* LiAsF6 (R-3): DFT-PBEsol unit cell dimension c 13.19 Å, volumetric mass density 3.318 g/cm^3, mean nearest-neighbour distance 1.804 Å, minimum first-shell distance around As 1.770 Å, distance from As to its farthest first-shell neighbor 1.770 Å; vs experimental value: a = 5.016, c = 13.028 Å (powder XRD)
* FeLi2Te2 (P-4m2), AFM, alternating (110) planes: DFT-PBE largest local spin magnetic moment μ_spin 3.068 μB, ΔE relative to the FM-initialized calculation -132.1 meV per Fe atom
* ordered InSe0.75S0.25, ultrathin sheet: HSE06@PBE (remark: doubtful) valence band maximum below the vacuum level 6.5 eV
* NbTeF2 (P4/mmm): DFT-PBEsol (remark: without LO-TO splitting) top zone-centre optical mode 536 1/cm